First-principles data

- TlH2N (P21/m): r2SCAN-L calculated energy gap 0.9 eV
- Mo2MnS2Se4 (P3m1): HSE06 (remark: not the ground state) calculated energy gap 0.0 eV
- AgLuS2 (R-3m): HISS+SOC calculated energy gap 3.5 eV
- ordered GaAs0.25Sb0.75 (I-42m): CAM-B3LYP calculated energy gap 2.8 eV; vs experiment: GaAs0.25Sb0.75 (alloy, F-43m): band gap 0.68 eV (polycrystal, 300 K, optical)
- PbO (lead(II) oxide) (P63mc): HSE06 calculated energy gap 2.3 eV; vs experiment: PbO (litharge (α, tetragonal), P4/nmm): band gap 1.9 eV
- MgMnTeO6 (P312), at 2 GPa: DD-r2SCANH (remark: not the ground state) calculated energy gap 4.3 eV
- BaCoSeSO8 (Cm), ↑↑↓ spin order: PBE0 calculated energy gap 4.8 eV
- CuCNS (P63mc), ε_[11-20] = -3%, uniaxial: HSE06 calculated energy gap 3.4 eV; vs experiment: unstrained CuCNS (P63mc): band gap 3.6 eV
- SnBr2I2 (C2/c), at a pressure of 1 GPa: LDA calculated energy gap 1.7 eV
- beta-tungsten monoboride, ε_[010] = +0.8%, uniaxial: AM05 calculated energy gap 0.0 eV; vs experiment: unstrained WB (Cmcm): band gap 0 eV (a metal, no gap)
- Y7LuC3N (R3m), at 4.5 GPa: r2SCAN+SOC calculated energy gap 0.0 eV
- cubic double perovskite BYNO, ε_[111] = -0.5%, uniaxial: LDA calculated energy gap 3.0 eV; vs experiment: unstrained Ba2YNbO6 (Fm-3m): band gap 3.8 eV (powder, diffuse reflectance)
- SnSiNi6Ge4 (P6/mmm): PBEsol calculated energy gap 0.0 eV
- Mg2LaSmCu4 (P-6m2), ε_[0001] = +1%, uniaxial: HSE06 calculated energy gap 0.0 eV
- Sc2GeS4 (C2/m): LDA calculated energy gap 0.5 eV
- Sb (antimony) (R-3m): HSE03 calculated energy gap 0.0 eV; vs experiment: Sb (amorphous): band gap 0.1 eV
- In4Ga2AlP7 (R3m), ε_[1-100] = -0.5%, uniaxial: r2SCAN calculated energy gap 1.1 eV
- Pt5O8 (F-43m), same cell size and shape as Ni5O8: HSE06 calculated energy gap 0.2 eV
- TiPdGe (P-62m), ε_[1-100] = +2%, uniaxial: HSE06 calculated energy gap 0.0 eV
- Ti3Al (P63/mmc), +0.5% biaxial strain in the (11-20) plane: LDA calculated energy gap 0.0 eV; vs experiment: unstrained Ti3Al (P63/mmc): band gap 0 eV (metallic, no gap)
- In2S3 (R-3c): HSE06 calculated energy gap 1.5 eV; vs experiment: In2S3 (I41/amd): band gap 2.1 eV
- CoAu5Ga2Bi2 (P3m1): PBEsol calculated energy gap 0.0 eV
- In6AlP5Sb2 (R3m), -2.4% biaxial strain in the (0001) plane: HSE06 calculated energy gap 0.0 eV
- Fe3Co2Al3 (R3m), at a pressure of 9 GPa: r2SCAN (remark: doubtful) calculated energy gap 0.0 eV
- Cu3N (copper nitride) (Pm-3m), [001]–[110] shear strain: +3.6%: GAM calculated energy gap 0.7 eV; vs experiment: unstrained Cu3N (anti-ReO3, Pm-3m): optical gap 1.92 eV (UV-vis absorption)
- Ag3In (I4/mmm), ε_[001] = +1.6%, uniaxial: r2SCAN calculated energy gap 0.0 eV
- BaAg2As2 (I4/mmm), at a pressure of 1 GPa: LDA calculated energy gap 0.0 eV
- Pd6AuAg (P4/mmm): HISS+SOC calculated energy gap 0.0 eV
- Hf3Zr2In3 (Immm), on the lattice of Hf3Ti2In3: HSE03 calculated energy gap 0.0 eV
- RbKCdO2 (I4mm): HSE06 calculated energy gap 3.0 eV
- BeCu2SnSe4 (Ama2): r2SCAN calculated energy gap 0.0 eV
- TaW3S4Se4 (Imm2): HSE06+D3(BJ) calculated energy gap 0.0 eV